Task: estimate the PBE+D3(BJ) result for orthorhombic ordered AlAs0.5Sb0.5 in Pmn21, No. 31.
Answer: electron effective mass 0.36 m_e

Task: estimate the HSE06@PBE result for Sn3SiO8 in Cmmm.
Answer: calculated smallest direct gap 2.739 eV

Task: estimate the LDA result for monoclinic Na2H2OS in Pm, No. 6 (+1.6% uniaxial strain along [001]).
Answer: lattice constant a 3.458 Å, lattice constant b 3.763 Å, lattice constant c 6.071 Å, density 2.045 g/cm³, mean distance to the nearest neighbour 1.546 Å and shortest distance from O to its first shell of neighbours 0.979 Å

Task: estimate the PBE result for trigonal Na3Cl2I in P-3m1, No. 164 (+0.8% biaxial strain in the (0001) plane).
Answer: energy relative to the unstrained cell 0.179 meV/atom and mean in-plane stress, positive in tension 0.294 GPa

Task: estimate the PET-MAD-S 1.6 (machine-learned potential) result for orthorhombic ordered Zr0.25Ti1.75N in Amm2, No. 38 (-3% uniaxial strain along [001]).
Answer: volume 12.5 Å³/atom

Q: What does Stillinger-Weber (force field) give for trigonal HgCd3S3Se in P3m1, No. 156 (remark: without LO-TO splitting)?
A: The highest zone-center phonon is 374 cm-1.

Q: What does PET-OMat-S (machine-learned potential) give for hexagonal FeCo2Ni in P-6m2, No. 187?
A: The shear modulus (Hill average) is 80.07 GPa, the Young's modulus (Hill average) is 203.9 GPa, the elastic constant C11 is 301.5 GPa, the elastic constant C12 is 145.4 GPa, the elastic constant C13 is 61.67 GPa and the elastic constant C33 is 239.1 GPa.

Q: What does SevenNet-l3i5 (machine-learned potential) give for tetragonal Pt2Ru3 in I4/mmm, No. 139 (-0.8% biaxial strain in the (001) plane)?
A: The energy relative to the unstrained cell is 1.746 meV/atom and the mean in-plane stress, positive in tension is -2.413 GPa.

Measurements on NaInO2 (R-3m) find a = 3.235, c = 16.35 Å (CsCl2I type).
Q: What does PBEsol give for rhombohedral NaInO2 (sodium indate) in R-3m, No. 166?
A: The density is 5.660 g/cm³, the mean distance to the nearest neighbour is 2.267 Å, the lattice constant a is 3.245 Å, the lattice constant c is 16.39 Å and the mean distance from the In site to its 6 nearest neighbours is 2.210 Å.

Q: What does PBEsol give for monoclinic Pt6CoNiSi8 in Cm, No. 8 (+2% biaxial strain in the (001) plane)?
A: The longest distance from Si to its first shell of neighbours is 2.938 Å and the strain normal to the (001) plane is -1.742 %.

In the lab, NbRu2Al (Fm-3m) shows a volume of 14.43 Å³/atom (diffraction).
Q: What does LDA give for tetragonal NbRu2Al in P4/mmm, No. 123?
A: The volume is 14.1 Å³/atom.

Q: What does PBE give for KLaHf2O6 in P4/mmm?
A: The electron effective mass is 0.58 m_e.